Simulation summary

## BaSrCaSiCl2 in Imm2
r2SCAN results
highest zone-centre vibration of the computed cell: 283.6 cm⁻¹
energy of mixing from Ba2SrSiCl2 and SrCa2SiCl2 in the Immm structure: 18.58 meV/atom

## LaAgGa2Al in Imm2
SevenNet-l3i5 (machine-learned potential) results
shear modulus (Hill average): 17.70 GPa
Young's modulus (Hill average): 49.13 GPa
Poisson's ratio (Hill average): 0.388
longitudinal speed of sound in a polycrystal: 3.871 km/s
transverse speed of sound in a polycrystal: 1.657 km/s
elastic Debye temperature: 201.2 K

## CaCdF4 in I41/amd
WC results
remark: without LO-TO splitting
top optical phonon: 393 cm⁻¹

## CsLuGaF7 in Amm2
SevenNet-0 (machine-learned potential) results
energy of formation: -3.21 eV per atom

## Z-phase TaCrN, +1% biaxial strain in the (100) plane, other dimensions held
r²SCAN+SOC results
density of states within about 0.2 eV of the Fermi level: 0.344 states/eV per atom
energy relative to the unstrained cell: 4.854 meV/atom
mean in-plane stress, positive in tension: 6.858 GPa

## RbKLi2Se2 in P4mm, -3% biaxial strain in the (110) plane
r²SCAN+D3(BJ) results
lowest optical phonon at the zone centre (negative if imaginary): 78.90 cm⁻¹
mean electronic relative permittivity: 3.807
long-wavelength refractive index (mean over directions): 1.951

## Hf3TiSn8 in P422
PBEsol results
density of states within about 0.4 eV of the Fermi level: 0.710 states/eV per atom
highest zone-centre vibration of the computed cell: 245.2 cm⁻¹

## CuPd in P-6m2
r2SCAN results
volume: 13.4 Å³ per atom
experimental value: CuPd (Pm-3m): volume 13.34 Å³/atom (diffraction)

## InAl3N2As2 in P3m1
r2SCAN results
remark: without LO-TO splitting
top optical phonon: 733 cm⁻¹

## Ti2W in P-3m1
HSE06 results
remark: doubtful: it includes the strain energy of another functional's geometry
energy of formation: 0.06 eV per atom

## CaZrP2 in R-3m
LDA (VWN) results
density of states within about 0.2 eV of the Fermi level: 0.164 states/eV per atom
mean Fermi velocity: 6.042 10⁵ m/s

## Ti6InSi in P-6m2
LDA results
volume: 15.8 Å³ per atom

## Hf8Rh2AgAu in I4/mmm
r²SCAN+SOC results
density of states within about 0.4 eV of the Fermi level: 0.573 states/eV per atom

## PrMn2Si2 in I4/mmm
MS1 results
calculated band gap: 0.00 eV

## Ti2SSeTe2 in Pm
rSCAN results
density of states within about 0.2 eV of the Fermi level: 0.348 states/eV per atom

## Cu2ZnSnS4 in I-4, +1.2% biaxial strain in the (001) plane
BEEF-vdW results
remark: doubtful: the gap is so narrow that the bands may be crossed or inverted
calculated band gap: 0.10 eV

## V2Al in I4/mmm
RPA@r²SCAN results
energy of formation: -0.20 eV per atom

## sphalerite zinc selenide, +3% uniaxial strain along [111]
r2SCAN results
calculated band gap: 1.71 eV
experimental value: ZnSe (F-43m): band gap 2.7 eV (p-type)

## CaCd2Sb2 in C2/m
PET-OMAD-S (machine-learned potential) results
shear modulus (Hill average): 18.28 GPa
Young's modulus (Hill average): 48.13 GPa
highest zone-centre vibration of the computed cell: 170.4 cm⁻¹
Poisson's ratio (Hill average): 0.317
longitudinal speed of sound in a polycrystal: 3.350 km/s
transverse speed of sound in a polycrystal: 1.736 km/s

## SrZn2SnGe in I4mm
PET-OMAD-S (machine-learned potential) results
remark: without LO-TO splitting
top optical phonon: 203 cm⁻¹

## Al3GaSi2O10 in Pnn2
r2SCAN results
energy of formation: -3.01 eV per atom

## CsRb2Au3P2 in R-3m
MS0 results
volume: 30.3 Å³ per atom

## CaF2-type nickel disilicide, -2.25% biaxial strain in the (110) plane, other dimensions held
PBEsol results
resistivity at 300 K: 11.3 μΩ cm
experimental value: unstrained NiSi2 (Fm-3m): resistivity 50 μΩ cm

## Mg4GeSe3S2 in Cm
WC results
energy of formation: -1.19 eV per atom